Calculated properties

We ran PBE+D3 on InGa₃Se₂S₂ [P3m1, No. 156] and found that its calculated band gap is 0.92 eV. We ran r²SCAN on LiNaO2 [P4/mmm] and found that its calculated band gap is 0.00 eV. When W₂Se₃Te [P3m1, No. 156] (P = 8 GPa) is calculated with GW (G0W0 from PBEsol), the calculated band gap is 0.81 eV. We ran HSE on YAl₃N₄ [Pm3̄m, No. 221] and found that its calculated band gap is 2.80 eV. When NdTe [Fm3̄m, No. 225] is calculated with r²SCAN, the calculated band gap is 0.00 eV. We ran HSEsol+SOC on KF [Fm-3m] and found that its calculated band gap is 8.18 eV. In the lab, KF (Fm-3m) shows a band gap of 10.8 eV (rock salt, mostly low-temperature values). When Pb2SSe [R-3m] is calculated with HSE06@PBE, the calculated band gap is 0.59 eV. Measurements on PbS0.5Se0.5 (alloy, Fm-3m) find a band gap of 0.33 eV (300 K). When Cu₃AsP₂Cl₂ [Fmm2, No. 42] (P = 4.5 GPa) is calculated with PBE+U, the calculated band gap is 0.00 eV. We ran DFT-LDA on SrBiFeMnO₆ [R3, No. 146] (-4.5% [0001] uniaxial strain) and found that its calculated band gap is 0.00 eV. When Y2AuCuSb4 [P-4m2] is calculated with GGA-PBEsol, the calculated band gap is 0.00 eV. We ran GGA-PBEsol on CdZnAsCl [R3m] (at 1.5 GPa) and found that its calculated band gap is 0.00 eV. We ran WC on Ni₂Cu₃Al₃ [C2/m, No. 12] and found that its calculated band gap is 0.00 eV. We ran GGA-PBE on CuZn5Te6 [P3m1] and found that its calculated band gap is 0.00 eV. When wurtzite CdSe [P6₃mc, No. 186] is calculated with GGA-PBEsol, the calculated band gap is 0.62 eV. In experiments on CdSe (P63mc), the band gap is 1.7 eV (300 K). We ran GGA-PBE on InCrO₃ [Pna2₁, No. 33] (moments aligned ferromagnetically) and found that its calculated band gap is 0.52 eV. We ran WC on KAuF₄ [I4/mcm, No. 140] and found that its calculated band gap is 2.36 eV. We ran HSE06@PBE on GaAl3O6 [Cm] (+1.6% uniaxial strain along [001], other dimensions held) and found that its calculated band gap is 5.52 eV. In the lab, GaAl3O6 (alloy, R-3c) shows a band gap of 7.88 eV (film, XPS energy-loss onset). When Ti₂W₂Cu [Cm, No. 8] is calculated with DFT-LDA, the calculated band gap is 0.00 eV. When a two-dimensional structure of GeP is calculated with PBEsol+D3(BJ), the calculated band gap is 1.55 eV. We ran rVV10 on VReSTe₃ [P3m1, No. 156] (P = 1 GPa) and found that its calculated band gap is 0.00 eV. When CuSn₄ [Ccce, No. 68] (under uniaxial strain of -3% in the [010] direction, other dimensions fixed) is calculated with GGA-PBEsol, the calculated band gap is 0.00 eV. We ran HSEsol on InGaZnO4 [R3m] (-1% biaxial strain in the (0001) plane) and found that its calculated band gap is 2.89 eV. As measured, unstrained InGaZnO4 (R-3m) has a band gap of 3.27 eV (powder, optical gap). We ran HSE03 on HfZrO₄ [P4̄m2, No. 115] and found that its calculated band gap is 5.63 eV. When theta-Al2O3 [C2/m] is calculated with GGA-PBE, the calculated band gap is 4.43 eV. In the lab, it shows a band gap of 7.4 eV (θ).